{"formula": "ordered Hf₀.₂₅Ti₀.₇₅O₂", "sg": "C2/m", "case": "(100)-plane biaxial strain: +2%, cell clamped out of plane", "xc": "PBEsol", "hole effective mass m_h* harmonically averaged over directions [mₑ]": 2.684, "strain energy [meV/atom]": 13.63, "mean biaxial stress (tension positive) [GPa]": 10.15}
{"formula": "ordered W₀.₅Mo₀.₅S₂", "case": "sheet, strained +0.75% along both in-plane axes", "xc": "HSEsol", "ionization potential [eV]": 6.30}
{"formula": "ordered In₀.₅Al₀.₅Sb", "sg": "R3m", "case": "uniaxially strained by -3% along [0001]", "xc": "PBE", "hole effective mass m_h* harmonically averaged over directions [mₑ]": 0.274, "strain energy [meV/atom]": 7.192, "stress along the uniaxial loading direction (positive for tension) [GPa]": -2.251}
{"formula": "Na4SSe", "sg": "P4/mmm", "case": "+1% biaxial strain in the (001) plane", "xc": "LDA", "theoretical E_gap [eV]": 2.09}
{"formula": "PbZrO₂Se", "sg": "P4/mmm", "case": "at a pressure of 2.5 GPa", "xc": "PET-OMat-S (machine-learned potential)", "remark": "without LO-TO splitting", "ω_max(Γ) [cm-1]": 405}
{"formula": "Cd₃Hg₃SeTe₅", "sg": "Cm", "xc": "PET-OMat-S (machine-learned potential)", "polycrystalline shear modulus in the Voigt-Reuss-Hill approximation [GPa]": 13.18, "Young's modulus (Voigt–Reuss–Hill average) [GPa]": 35.09}
{"formula": "Ag₃In", "sg": "P-6m2", "xc": "PBEsol", "mean atomic volume [Å³/atom]": 18.2, "experiment": "Ag3In (Pm-3m): volume = 17.79 Å³/atom (diffraction)"}
{"formula": "BaZnOSe", "sg": "Pm", "case": "+1.5% biaxial strain in the (001) plane", "xc": "PW91", "theoretical smallest valence-to-conduction band gap at the same k-point [eV]": 1.164}